- VTi₂C₃ [Immm]: r2SCAN unscreened Drude plasma energy 4.71 eV, lowest bare plasma energy over all polarisations 4.08 eV, energy of the lowest plasmon mode 12.34 eV, opaque-surface solar absorptance α_sol 49 %, fraction of daylight transmitted by a 10-nm-thick film 21 %, energy width ΔE of the hyperbolic window 0.00 eV
- Pd₂RhCaB [P4/mmm]: r2SCAN unscreened Drude plasma energy 2.70 eV, lowest bare plasma energy over all polarisations 2.52 eV, energy of the lowest plasmon mode 13.27 eV, threshold photon energy ħω_ib for interband absorption 0.42 eV, −ε1/ε2 at 633 nm 0.02, opaque-surface solar absorptance α_sol 43 %
- PdCa₂P₂ [C2/m]: r2SCAN unscreened Drude plasma energy 1.80 eV, lowest bare plasma energy over all polarisations 1.33 eV, energy of the lowest plasmon mode 15.29 eV, opaque-surface solar absorptance α_sol 64 %, fraction of daylight transmitted by a 10-nm-thick film 41 %, energy width ΔE of the hyperbolic window 0.05 eV
- Sn₃Ni₄La₂Sb [P4̄m2]: r2SCAN unscreened Drude plasma energy 4.00 eV, lowest bare plasma energy over all polarisations 3.10 eV, energy of the lowest plasmon mode 13.97 eV, −ε1/ε2 at 633 nm 0.05, opaque-surface solar absorptance α_sol 46 %, fraction of daylight transmitted by a 10-nm-thick film 36 %
- Ga₂MgGe [P4/mmm]: r2SCAN unscreened Drude plasma energy 10.24 eV, lowest bare plasma energy over all polarisations 9.66 eV, energy of the lowest plasmon mode 14.19 eV, −ε1/ε2 at 633 nm 1.7, opaque-surface solar absorptance α_sol 14 %, fraction of daylight transmitted by a 10-nm-thick film 13 %
- Al₁₂Y₁₇ [I4̄3m]: r2SCAN unscreened Drude plasma energy 1.13 eV, energy of the lowest plasmon mode 13.31 eV, −ε1/ε2 at 633 nm 0.17, opaque-surface solar absorptance α_sol 39 %, fraction of daylight transmitted by a 10-nm-thick film 22 %, interband ε2 averaged over 800–2500 nm 50
- AlLaSi [P6̄m2]: r2SCAN unscreened Drude plasma energy 2.38 eV, lowest bare plasma energy over all polarisations 2.24 eV, energy of the lowest plasmon mode 13.89 eV, −ε1/ε2 at 633 nm 0.25, opaque-surface solar absorptance α_sol 45 %, fraction of daylight transmitted by a 10-nm-thick film 38 %; vs experiment: AlLaSi (I41md): plasma energy 1.49 eV (single crystal, 295 K, infrared reflectivity)
- Sn₃Pd₁₂Ta [P4/mmm]: r2SCAN unscreened Drude plasma energy 2.20 eV, lowest bare plasma energy over all polarisations 1.12 eV, −ε1/ε2 at 633 nm 0.13, opaque-surface solar absorptance α_sol 37 %, fraction of daylight transmitted by a 10-nm-thick film 15 %, energy width ΔE of the hyperbolic window 0.00 eV
- Ga₉Pt₂La₃ [Immm]: r2SCAN unscreened Drude plasma energy 3.47 eV, lowest bare plasma energy over all polarisations 2.54 eV, energy of the lowest plasmon mode 13.86 eV, opaque-surface solar absorptance α_sol 40 %, fraction of daylight transmitted by a 10-nm-thick film 18 %, energy width ΔE of the hyperbolic window 0.00 eV
- SnP2 [Pa-3]: r2SCAN unscreened Drude plasma energy 3.05 eV, energy of the lowest plasmon mode 17.08 eV, opaque-surface solar absorptance α_sol 55 %, fraction of daylight transmitted by a 10-nm-thick film 22 %, interband ε2 averaged over 800–2500 nm 13
- CuPd₅As [P4/mmm]: r2SCAN unscreened Drude plasma energy 5.28 eV, lowest bare plasma energy over all polarisations 5.08 eV, −ε1/ε2 at 633 nm 0.21, opaque-surface solar absorptance α_sol 36 %, fraction of daylight transmitted by a 10-nm-thick film 26 %, energy width ΔE of the hyperbolic window 0.00 eV
- AlZnAg₂La₄ [R3̄m]: r2SCAN unscreened Drude plasma energy 3.17 eV, energy of the lowest plasmon mode 4.84 eV, photon-energy span of the clear window above the plasmon 0.00 eV, −ε1/ε2 at 633 nm 0.18, opaque-surface solar absorptance α_sol 40 %, fraction of daylight transmitted by a 10-nm-thick film 26 %